DFT results

Calculations on AgCd2AlS4 (space group Pmn21) (temperature: 600, bands: hse06, carriers: electrons, doping: 19) with AMSET without the carriers' screening of phonons (r²SCAN's bands fitted to HSE06's, with spin-orbit coupling) yield a μ_e (AMSET, 600 K) of 59 cm² V⁻¹ s⁻¹, an electron mobility μ_e at 600 K along the second-highest-mobility axis (AMSET) of 57 cm² V⁻¹ s⁻¹, a fraction of electron scattering due to polar phonons in the pure crystal at 600 K of 95 %, a 1/τ_POP (electrons, pure crystal, 600 K) of 121.9 per ps, an electron drift mobility μ computed using AMSET at a carrier density of 10¹⁹ cm⁻³ and 600 K of 47 cm² V⁻¹ s⁻¹ and a σ (AMSET, n_e = 10¹⁹ cm⁻³, T = 600 K) of 76 S/cm.
With Boltzmann equation in PBEsol, we obtain for defect chalcopyrite cadmium gallium telluride (temperature: 300) an isotropic average of κ_ph at room temperature from the Peierls-Boltzmann equation at the PBEsol level of 2.76 W m-1 K-1, a lattice thermal conductivity along the least conductive direction at room temperature (BTE, PBEsol) of 2.61 W m-1 K-1, a PBEsol-BTE phonon thermal conductivity anisotropy factor (maximum/minimum) at room temperature of 1.17, an average fractional linewidth Γ/ω at room temperature from the phonon BTE with PBEsol force constants of 1.17 % and a relative contribution of phonon coherences to the lattice thermal conductivity at room temperature (BTE, PBEsol) of 1.55 %.
With optB86b-vdW, we obtain for La₃B₂N₄ (space group Immm, No. 71) a mean atomic volume of 14.1 Å3/atom.
With Boltzmann equation in r²SCAN+U, we obtain for nickel(II) pyrovanadate (space group P2₁/c, No. 14) a relative contribution of phonon coherences to the lattice thermal conductivity at room temperature (BTE, r2SCAN+U) of 5.76 % and a r2SCAN+U BTE mode-averaged phonon linewidth normalized by frequency at room temperature of 1.45 %.
Calculations on Ba₃MgTaNbO₉ (space group P3m1, No. 156) (gap: HSE06, wavelength: 589, thickness: 500) with r2SCAN meta-GGA yield a calculated Kane energy parameter of the lowest vertical band-to-band transition of 0.00 eV.
With HSE06 hybrid DFT, we obtain for InGaSeS₂ (space group Cc, No. 9) a mean atomic volume of 25.7 Å3/atom.
Calculations on AgBiOSe (space group P4/nmm) with r2SCAN meta-GGA yield a mean atomic volume of 19.1 Å3/atom.
With r2SCAN meta-GGA, we obtain for pyrochlore yttrium ruthenate (remark: the magnetic order is undecided) a maximum atomic magnetic moment μ_max of 1.18 μB and a J_s of 0.00 T. Experimentally, it has an ordered moment of 1.36 μB (cubic pyrochlore, for Ru, neutron powder diffraction).
Calculations on Ca₂Cu₃AlGe₄ (space group P4̄m2, No. 115) with r2SCAN meta-GGA yield a mean atomic volume of 17.6 Å3/atom.
With r2SCAN meta-GGA, we obtain for the (011) face of zinc orthoarsenate (space group P2₁/c, No. 14) a γ_surf of 0.50 J/m².
With HSE06 hybrid DFT, we obtain for Cd₃I₂ (space group Fddd, No. 70) a calculated band gap E_g of 1.21 eV.
With r²SCAN, from the Fermi surface, we obtain for PdPtTe3 (space group R-3m) a ⟨ħω_p⟩ of 3.97 eV.
With r2SCAN meta-GGA, we obtain for YRh₃C (space group Pm3̄m, No. 221) a D_calc of 9.51 g/cm3, a decomposition energy (negative if stable) of 8 meV per atom, a cohesive energy of 6.15 eV per atom and a Fermi-level density of states of 0.09 per eV per atom.
Calculations on Zr₃AlO (space group Cmcm, No. 63) with r2SCAN meta-GGA yield a width of the photon-energy interval showing hyperbolic behaviour of 0.00 eV, a C* of 2, a lightness in CIE L*a*b* colour space of 76, an a* value of -1, a b* of 2 and a smallest principal plasma frequency ħω_p of 1.90 eV.
Calculations on BaSi₄O₉ (space group P321, No. 150) with r²SCAN with the gap of HSE06, with independent particles yield a largest principal refractive index in the long-wavelength limit of 1.67 and an E_0 (Wemple-DiDomenico model) of 14.0 eV.
With r²SCAN+rVV10, we obtain for Au2InGa2 (space group P63/mmc) (face: (0 0 1)) a minimum surface energy among terminations of the (001) plane of 0.98 J/m².
With strained cells' levels (r²SCAN, without spin-orbit coupling), we obtain for CdZn4Te5 (space group I-4) (temperature: 600, bands: hse06, carriers: electrons, doping: 19) a deformation potential Ξ of the conduction band of 6.7 eV.
With perturbation theory (r²SCAN), we obtain for chalcopyrite magnesium silicon arsenide a clamped-ion permittivity ε_∞ used for AMSET transport calculations of 8.7.
With r2SCAN meta-GGA, we obtain for Y₂AgAl₃ (space group Cm, No. 8) a width of the photon-energy interval showing hyperbolic behaviour of 0.00 eV, a C* of 5, a lightness in CIE L*a*b* colour space of 75, an a* value of 4, a b* of -1 and a smallest principal plasma frequency ħω_p of 2.99 eV.
Calculations on the (11-1) surface of Al2Si2O7 (space group C2/c) with r²SCAN+rVV10 yield an IP of 8.35 eV.
Calculations on Sc₆VO₁₂ (space group R3̄, No. 148) with r2SCAN meta-GGA yield a mean atomic volume of 11.0 Å3/atom.
With revTPSS, we obtain for TcIr₄ (space group I4/m, No. 87) a mean atomic volume of 14.0 Å3/atom.
Calculations on LuMoO4 (space group P-1) with r²SCAN, of the electrons alone, at long wavelengths yield a birefringence magnitude of 0.462 and a refr. index of 2.358.
With isotropic Eliashberg theory in r²SCAN, we obtain for L21 Ni₂TaAl a T_c (iso. Eliashberg, r2SCAN) of 4.1 K.